DFT results

Formula; Symmetry; Functional; Mean atomic volume [A^3/atom]; expt.
SrHAt; P4/nmm; r²SCAN+rVV10; 28; -
PbAlOsO6; P312; r²SCAN; 13; -
RhInGa; Pnma; r²SCAN; 17; -
Ga2Sn; P63/mmc; r²SCAN; 21; -
YCoSi; Pnma; r²SCAN; 17; -
Co4RhIr; Immm; r²SCAN; 12; -
Ca6Zn2N; P21/c; r²SCAN; 28; -
Na3Mn2Cl8; C2/m; r²SCAN+U+rVV10; 23; -
ZrTaSe4; C2/m; r²SCAN+rVV10; 24; -
Au2RhIn; P4/mmm; r²SCAN; 17; -
Li2Mg2PdAuGa2; P-4m2; r²SCAN; 15; -
SrCaAg; C2/m; r²SCAN; 35; -
Ba6RhPt2Au; R3; r²SCAN; 39; -
BaYAuTe3; Pnma; r²SCAN+rVV10; 32; -
Mo2PdPt3; Pmm2; r²SCAN; 15; -
C3H6N7NaO2; C2/c; r²SCAN+rVV10; 10; volume 10.37 Å³/atom (150 K, diffraction)
Ba2TmAg5S6; C2/m; r²SCAN; 23; -
NbRh3In2; P4/mmm; r²SCAN; 16; -
Bi3InTe4; I4/mmm; r²SCAN+rVV10; 33; -
Nb2GeB; P63/mmc; r²SCAN; 15; -
MoCr2Si6; C222; r²SCAN; 12; -
YNiGa2Al2; Cmcm; r²SCAN; 17; -
Tl2SrCaF6; P21/c; r²SCAN; 19; -
Ba7SbS5; Cmcm; r²SCAN+rVV10; 36; -